crystal & symmetry & case & theory & remark & result & measured \\
\hline
trigonal Co4MgO5 & P3m1 & - & PBE+U & - & magnetic moment per atom 0.00 μB per atom & - \\
trigonal Zn3CdO4 & P3m1 & uniaxially strained by +4.5% along [0001] & PBEsol & - & mean lateral strain ε_lat -1.601 % & - \\
B1 aluminium arsenide & - & - & PBE & - & mean density of states in a window of roughly ±0.2 eV centred on EF 0.418 states/eV per atom; avg. Fermi velocity vF 7.399 10⁵ m/s; energy difference ΔE with respect to the wurtzite phase 271.5 meV per atom & - \\
trigonal AlGaScN3 & P3m1 & - & LDA & - & Debye temperature ΘD from the average sound velocity 832.3 K & - \\
hexagonal Ag6CS & P-6m2 & - & PBE & - & average volume per atom 17.5 Å^3/atom & - \\
tetragonal Pd2BaP2 & P4/mmm & under an applied pressure of 1 GPa & PBE & - & average volume per atom 20.7 Å^3/atom & - \\
Bi4OSe5 & - & two-dimensional structure & PBEsol & - & mean nearest-neighbour (NN) spacing 2.699 Å; vertical distance between the top and bottom atoms 7.160 Å; unit-cell parameter a 4.008 Å; unit-cell edge length b 6.949 Å; average O-site bond length (3 nearest neighbors) 2.322 Å & - \\
C (carbon) & - & two-dimensional structure & PBEsol & - & vacuum work function 4.31 eV & - \\
trigonal PtSnSSe3 & P3m1 & - & PBEsol & - & computed VBM–CBM gap 0.00 eV & - \\
rhombohedral AlFeLa2O6 & R-3 & - & HSE06 & not the ground state & computed VBM–CBM gap 3.72 eV & - \\
trigonal Mg2AsCl & P3m1 & - & PBEsol & - & unit-cell parameter a 4.032 Å; c 6.495 Å; ρ_calc 2.887 g/cm³; mean nearest-neighbour (NN) spacing 2.532 Å; shortest As–neighbor distance in the first coordination shell 2.584 Å; longest As bond length in the first coordination shell 2.675 Å & - \\
CsCl-type MgCe & - & - & SCAN & - & computed VBM–CBM gap 0.00 eV & band gap = 0 eV (CsCl type, a metal, no gap) \\
WZ gallium monoarsenide & - & uniaxially strained by +0.75% along [0001] & r2SCAN & without LO-TO splitting & top zone-centre optical mode 270 cm-1 & GaAs (P63mc): highest zone-centre phonon = 267 cm⁻¹ (nanostructure, Raman scattering at room temperature) \\
orthorhombic Sn2GeSi & I212121 & - & revPBE & - & computed VBM–CBM gap 0.00 eV & - \\
cubic AlGaP2 & F-43m & - & LDA & doubtful: it includes the strain energy of another functional's geometry & ΔEf -0.49 eV per atom & - \\
orthorhombic calcium titanium trioxide & - & +2% (001) biaxial strain, out-of-plane dimension fixed & PBEsol & - & energy relative to the unstrained structure 11.33 meV per atom; mean in-plane normal stress in the tension-positive convention 8.004 GPa & - \\